Calculated properties

1. NbCo2 in P-3m1, on the lattice of VCo2: GGA-PBE DOS(E_F) 1.300 states/eV per atom, mean carrier speed at the Fermi energy 2.865 10⁵ m/s, electron spin polarization in an energy window around E_F -31.40 %, max. atomic spin moment m_s 1.154 μ_B
2. Li2SrTaNbSe7 in Cmmm: revPBE (remark: doubtful: it includes the strain energy of another functional's geometry) E_form -0.82 eV atom⁻¹
3. spinel CdGa2O4 in Fd-3m: r²SCAN+D4 calculated lowest direct bandgap 2.204 eV [observed: band gap = 3.5 eV (powder, diffuse reflectance)]
4. Ta4AlTe8 in F-43m: GGA-PBE (remark: doubtful) DOS near E_F (about ±0.4 eV) 0.463 states/eV per atom
5. HfZr5N6 in P-6m2, -2.4% biaxial strain in the (11-20) plane: GGA-PBE average volume per atom 11.6 A^3/atom
6. ordered Ge0.5Si0.5O2 in P-421m: r²SCAN+D3(BJ)-ATM Voigt–Reuss–Hill shear modulus 184.9 GPa, polycrystalline Young's modulus (Hill) 456.1 GPa, elastic constant C11 392.5 GPa, elastic constant C12 201.4 GPa, elastic constant C13 190.8 GPa
7. ilmenite-type zinc metatitanate in R-3, +2.4% uniaxial strain along [11-20], other dimensions held: PET-MAD-S 1.6 (machine-learned potential) energy relative to the unstrained structure 5.905 meV/atom, stress along the uniaxial loading direction (positive for tension) 7.500 GPa
8. ordered BaSi1.5Ge0.5 in Imm2: r²SCAN DOS near E_F (about ±0.2 eV) 0.303 states/eV per atom